Simulation summary

With HSE06 hybrid DFT, we obtain for zinc cyanamide [P42/mmc] a calculated E_gap of 3.47 eV. When ZnCN2 (I-42d) is measured, the band gap is 4.32 eV (indirect gap). With r²SCAN+rVV10, we obtain for indium(III) sulfide [Pbcn] a ρ_calc of 5.06 g/cc, an E_compound − E_competing phases of 30 meV/atom and an E_coh of 3.65 eV per atom. Measurements on In2S3 (I41/amd) find a cohesive energy of 3.45 eV per atom (heats of formation). Measurements on In2S3 (β, I41/amd) find a density of 4.63 g/cm³ (300 K). With HSE06 hybrid DFT, we obtain for CsSc(SO4)2 [P-3] a calculated E_gap of 6.80 eV. With r2SCAN meta-GGA, we obtain for ZrZnGe [I4/mmm] an atomic volume of 17.4 Å^3/atom.